Computed values

formula & space group & theory & bulk modulus B0 [GPa] & experimental value \\
\hline
W3Nb3PtAg & Pmmm & DFT (PBEsol) & 242 & - \\
antifluorite Na2Se & Fm-3m & PET-OMat-S (machine-learned potential) & 25 & - \\
FeLa2O6Ti & Amm2, orthorhombic & MACE-MPA-0 (machine-learned potential) & 45 & - \\
hexagonal B2Mg & - & DFT (PBEsol) & 153 & bulk modulus = 151 GPa (X-ray powder diffraction in diamond anvil cell) \\
CoCu & Pmm2, orthorhombic & MEAM (force field) & 168 & - \\
Ag3Co & R-3m, rhombohedral & MACE-MPA-0 (machine-learned potential) & 99 & - \\
VNbSi4 & C2/m & SevenNet-0 (machine-learned potential) & 176 & - \\
As2GaIn & P3m1, trigonal & SevenNet-l3i5+D3(BJ) (machine-learned potential) & 54 & - \\
Ga2TeSe & P-6m2 & PBE+D3(BJ) & 29 & - \\
S4SbV & P-6m2, hexagonal & rVV10 & 40 & - \\
F8Mg3Zn & Pmmm, orthorhombic & DFT (PBEsol) & 104 & - \\
Ti & Fm-3m, cubic & DFT (PBEsol) & 115 & Ti (P63/mmc): bulk modulus = 105.1 GPa (isothermal) \\
BaNa2S2 & P-3m1, trigonal & MACE-MPA-0 (machine-learned potential) & 36 & - \\
AlAs3Ga2 & P3m1, trigonal & DFT (PBEsol) & 70 & - \\
B1 InN & - & vdW-DF2 & 106 & bulk modulus = 170 GPa (rocksalt) \\
O4WZr & P2/c, monoclinic & CHGNet 0.3.0 (machine-learned potential) & 135 & - \\